| Crystal | Space group | Case | Functional | Remark | Result | experimental value |
|---|---|---|---|---|---|---|
| CdAl2Te4 | I41/amd, No. 141 | gallium-on-cadmium substitution, 1 in 4 | r²SCAN | - | unit-cell edge length a 8.358 Å; c lattice constant 11.71 Å; mean distance between the dopant and its 4 nearest neighbours 2.724 Å; relative change in mean atomic volume -0.836 % | - |
| NbTi3Si4 | Pmmm, No. 47 | under +1% of biaxial strain in the (001) plane (on the ordered crystal's own axes) | GGA-PBEsol | - | unit-cell edge length a 3.584 Å; unit-cell parameter b 4.355 Å; c lattice constant 7.505 Å | - |
| Ba2LiOsO6 | Fm-3m | Sr substituting for Ba, 25% Sr | GGA-PBE | - | unit-cell edge length a 8.119 Å; mean distance between the dopant and its 12 nearest neighbours 2.847 Å; relative change in mean atomic volume -2.303 % | - |
| SnSi4C5 | P3m1, No. 156 | gallium-on-silicon substitution (site 4 of 4), 1 in 16 | r²SCAN | - | unit-cell edge length a 3.176 Å; c lattice constant 13.14 Å; mean distance between the dopant and its 4 nearest neighbours 2.017 Å; relative change in mean atomic volume 0.551 % | - |
| In2O3 | Pbcn | N substituting for O (site 1 of 2), 1 in 24 | r²SCAN | - | unit-cell edge length a 8.008 Å; unit-cell parameter b 5.519 Å; c lattice constant 5.613 Å; mean distance between the dopant and its 4 nearest neighbours 2.257 Å; relative change in mean atomic volume 0.507 % | - |
| HfNb2CN2 | P-3m1, No. 164 | - | GGA-PBEsol | - | unit-cell edge length a 3.142 Å; c lattice constant 7.698 Å | - |
| Hf4AuCu | C2/m, No. 12 | - | GGA-PBE | - | unit-cell edge length a 11.88 Å; unit-cell parameter b 3.219 Å; c lattice constant 6.433 Å; density 13.66 g/cc; nearest-neighbor distance averaged over all atoms 2.903 Å; β angle of the conventional unit cell 105.6 ° | - |
| NiP2O6 | P-31m, No. 162 | - | GGA-PBEsol | not the ground state | unit-cell edge length a 4.484 Å; c lattice constant 4.358 Å; density 4.741 g/cc; nearest-neighbor distance averaged over all atoms 1.744 Å; minimum atomic pair distance r_min 1.703 Å | - |
| rock-salt ZrN | Fm-3m | As substituting for N, 1 in 16 | GGA-PBEsol | - | unit-cell edge length a 4.618 Å; mean distance between the dopant and its 6 nearest neighbours 2.485 Å; relative change in mean atomic volume 4.237 % | - |
| MgZnO2 | Pmmn, No. 59 | fluorine-on-oxygen substitution (next to 2 Mg and 4 Zn), under -2% of biaxial strain in the (010) plane, 1 in 16 | GGA-PBEsol | - | unit-cell edge length a 2.948 Å; unit-cell parameter b 4.407 Å; c lattice constant 5.867 Å; mean distance between the dopant and its 6 nearest neighbours 2.214 Å; relative change in mean atomic volume 1.965 % | - |
| Cs2SnBr2I4 | Imm2, No. 44 | - | GGA-PBE | - | unit-cell edge length a 8.416 Å; unit-cell parameter b 11.80 Å; c lattice constant 8.343 Å; density 4.216 g/cc; nearest-neighbor distance averaged over all atoms 3.101 Å; minimum atomic pair distance r_min 2.671 Å | - |
| wolframite InTaO4 | P2/c, No. 13 | - | r²SCAN | - | unit-cell edge length a 4.842 Å; unit-cell parameter b 5.799 Å; c lattice constant 5.168 Å | a = 4.826, b = 5.775, c = 5.155 Å (wolframite, powder XRD, on the paper's own axes) |
| NiAsSe | P213 | Te substituting for Se, 1 in 8 | GGA-PBE | - | unit-cell edge length a 5.913 Å; mean distance between the dopant and its 4 nearest neighbours 2.564 Å; relative change in mean atomic volume 1.706 % | - |
| wurtzite ZnSe | P63mc | As substituting for Se, under +2% of biaxial strain in the (0001) plane, 1 in 18 | GGA-PBE | - | unit-cell edge length a 4.131 Å; c lattice constant 6.569 Å; mean distance between the dopant and its 4 nearest neighbours 2.441 Å; relative change in mean atomic volume 0.051 % | - |
| Cd2PCl | P3m1, No. 156 | bismuth-on-cadmium substitution (3-fold site), 8.33% Bi | PBE+D3(BJ) | - | unit-cell edge length a 4.288 Å; c lattice constant 7.124 Å; mean distance between the dopant and its 3 nearest neighbours 2.658 Å; relative change in mean atomic volume 2.639 % | - |
| Bi3SbTe6 | Cm, No. 8 | arsenic-on-tellurium substitution (site 3 of 6), 1 in 18 | PBE+D3(BJ) | - | unit-cell edge length a 7.506 Å; unit-cell parameter b 4.317 Å; c lattice constant 20.24 Å; mean distance between the dopant and its 3 nearest neighbours 2.847 Å; relative change in mean atomic volume -1.826 % | - |
| Sc2Au2SnGe | P-4m2, No. 115 | - | r²SCAN | - | unit-cell edge length a 4.490 Å; c lattice constant 6.358 Å | - |
| Cd3ZnSe4 | P-43m, No. 215 | - | GGA-PBE | - | unit-cell edge length a 6.083 Å; density 5.300 g/cc; nearest-neighbor distance averaged over all atoms 2.572 Å; mean Se–neighbor distance (4 nearest neighbors) 2.636 Å | - |
| Ga3SeS2 | C2/m, No. 12 | - | PBE+D3(BJ) | - | unit-cell edge length a 19.06 Å; unit-cell parameter b 3.676 Å; c lattice constant 8.071 Å; density 4.282 g/cc; nearest-neighbor distance averaged over all atoms 2.380 Å; β angle of the conventional unit cell 105.0 ° | - |
| CuOsO3 | R-3c, No. 167 | - | GGA-PBE | - | unit-cell edge length a 5.165 Å; c lattice constant 13.70 Å | - |
| InGa3Te4 | P3m1 | Si substituting for Ga (site 1 of 6), 16.7% Si | r2SCAN+D3(BJ) | - | unit-cell edge length a 4.150 Å; c lattice constant 33.91 Å; mean distance between the dopant and its 4 nearest neighbours 2.567 Å; relative change in mean atomic volume -0.188 % | - |
| Ti3NbAl2C2 | P3m1, No. 156 | - | GGA-PBEsol | - | unit-cell edge length a 3.042 Å; c lattice constant 13.75 Å | - |
| Pd4Ni2Ge3 | Amm2, No. 38 | lithium-on-palladium substitution (site 3 of 3), 25% Li | r²SCAN | - | unit-cell edge length a 3.262 Å; unit-cell parameter b 11.34 Å; c lattice constant 6.608 Å; mean distance between the dopant and its 4 nearest neighbours 2.550 Å; relative change in mean atomic volume -2.931 % | - |
| Cu2AlGaO4 | P-3m1, No. 164 | - | GGA-PBE | - | unit-cell edge length a 2.948 Å; c lattice constant 11.48 Å | - |